- Ta2MoSi6 (C222, orthorhombic): GGA-PBE formation energy from the elements -0.46 eV/atom
- MgSnO3 (R3c), at 5 GPa: r2SCAN+D3(BJ)-ATM+SOC volume 10.8 Å³ per atom
- ordered Hf0.5Ti0.5O2 (R-3m, rhombohedral): GGA-PBEsol volume 9.8 Å³ per atom
- AuInSSe (R3m, rhombohedral): PET-OMat-S (machine-learned potential) formation energy from the elements -0.19 eV/atom
- ordered CdW0.5Mo0.5O4 (P2, monoclinic), uniaxially strained by +1.2% along [001]: HSE calculated smallest valence-to-conduction band gap at the same k-point 3.921 eV
- cubic PbHfO3 (Pm-3m): DFT-LDA Hill shear modulus 96.44 GPa, E_VRH 248.1 GPa, elastic tensor component C11 385.7 GPa, elastic tensor component C12 97.13 GPa, elastic tensor component C44 73.24 GPa
- Cu2CrP2O8 (P-1): PBE+U formation energy from the elements -2.07 eV/atom
- Mn6RuPdN2 (P4/mmm, tetragonal): GGA-PBE (remark: doubtful) density of states within about 0.2 eV of the Fermi energy 0.723 states/eV per atom, spin polarisation in the vicinity of the Fermi level 13.67 %, maximum atom-resolved spin moment 2.899 Bohr magnetons
- BiSbTe3, 2D sheet, biaxial in-plane strain ε = +3%: GGA-PBEsol EA 4.84 eV
- ordered SnS0.5SeTe0.5 (P3m1, trigonal): PBE+D3(BJ) volume 25.9 Å³ per atom
- MnZrO3 (R-3, rhombohedral): GGA-PBEsol calculated VBM–CBM gap 1.89 eV
- ZrTa2 (Fd-3m, cubic): MACE-MPA-0 (machine-learned potential) lowest zone-center optical phonon frequency (negative if imaginary) 52.62 cm-1
- GaFeO3 (R32): GGA-PBE (remark: not the ground state; doubtful: the gap is so narrow that the bands may be crossed or inverted) calculated VBM–CBM gap 0.04 eV; vs lab value: GaFeO3 (orthorhombic Pna21): band gap 2.2 eV (powder, 300 K, UV-vis diffuse reflectance)
- ReSSe, 2D sheet: r²SCAN (remark: doubtful) electron work function 4.37 eV
- ordered Ti1.5Hf1.5N4 (Imm2, orthorhombic): PET-OMAD-S (machine-learned potential) volume 11.8 Å³ per atom
- ThAl (Cmcm, orthorhombic), uniaxially strained by +2.4% along [100]: GGA-PBEsol (remark: without LO-TO splitting) highest phonon wavenumber at q = 0 (without LO–TO splitting) 348 cm-1
- ordered Sn0.0625Ge0.0625Si0.875 (P-4m2, tetragonal): PET-OMat-S (machine-learned potential) lowest zone-center optical phonon frequency (negative if imaginary) 91.76 cm-1
- Ba3CoGaO6 (R-3c, rhombohedral): r²SCAN calculated E_g sampled on the k-grid (possibly larger than the full-zone gap, set to 0 when less than 0.1 eV) 2.30 eV
- Bi2S3 (R-3m): PBE+D3 calculated VBM–CBM gap 0.59 eV; vs lab value: Bi2S3 (Pnma): band gap 1.3 eV (direct)
- β-GaSe (P63/mmc): r2SCAN+D3(BJ) calculated smallest valence-to-conduction band gap at the same k-point 1.449 eV; vs lab value: smallest direct gap 1.97 eV (powder, diffuse reflectance)
- InIO3 (P63, hexagonal): r2SCAN+D3(BJ) density of states within about 0.2 eV of the Fermi energy 0.285 states/eV per atom
- Ge2Al2O5 (P-3m1, trigonal): rSCAN (remark: doubtful: it includes the strain energy of another functional's geometry) formation energy from the elements -1.82 eV/atom
- ordered Hg0.5Zn0.5Se0.5Te0.5 (R3m, rhombohedral), biaxially strained by -1.2% in the (0001) plane: r2SCAN0+D4 calculated VBM–CBM gap 1.34 eV
- Zr2InSi (P63/mmc, hexagonal): MACE-MPA-0 (machine-learned potential) bulk modulus K 96 GPa
- Ti2Re2S7Se (P3m1): optB88-vdW (remark: doubtful) density of states within about 0.4 eV of the Fermi energy 0.575 states/eV per atom
- TiIrCo2 (P4/mmm), +1% biaxial strain in the (110) plane: r²SCAN a-axis length 3.669 angstrom, unit-cell parameter c 3.701 angstrom, mass density 11.93 g/cm^3, mean nearest-neighbour (NN) spacing 2.574 angstrom, shortest Co nearest-neighbour distance 2.574 angstrom, maximum first-shell Co–neighbour separation r_max 2.615 angstrom
- Hf2CoNi2Si4 (Imm2, orthorhombic), at p = 3 GPa: GGA-PBE density of states within about 0.2 eV of the Fermi energy 0.662 states/eV per atom
- ordered Hf0.5Zr0.5O2 (I41/a, tetragonal): SevenNet-0 (machine-learned potential) energy difference ΔE with respect to the P-4m2 phase -2.05 meV/atom
- GeSi3O8 (C2/m), -1.5% biaxial strain in the (100) plane: rigid-ion Morse (force field) E(ε) − E(0) 7.415 meV/atom, average in-plane stress (tensile positive) -9.337 GPa
- CsKCl2 (Cmcm): GGA-PBE formation energy from the elements -1.94 eV/atom
- ordered In0.75Ga0.25N (Pm, monoclinic), biaxially strained by +1% in the (001) plane: GGA-PBE a-axis length 5.719 angstrom, cell parameter along the b axis 3.520 angstrom, unit-cell parameter c 6.020 angstrom, mass density 6.443 g/cm^3, mean nearest-neighbour (NN) spacing 2.085 angstrom, shortest Ga nearest-neighbour distance 1.985 angstrom
- CsCl (Pm-3m, cubic), biaxially strained by -3% in the (110) plane: GW (G0W0@LDA) calculated VBM–CBM gap 7.56 eV; vs lab value: unstrained CsCl (Pm-3m): band gap 8.3 eV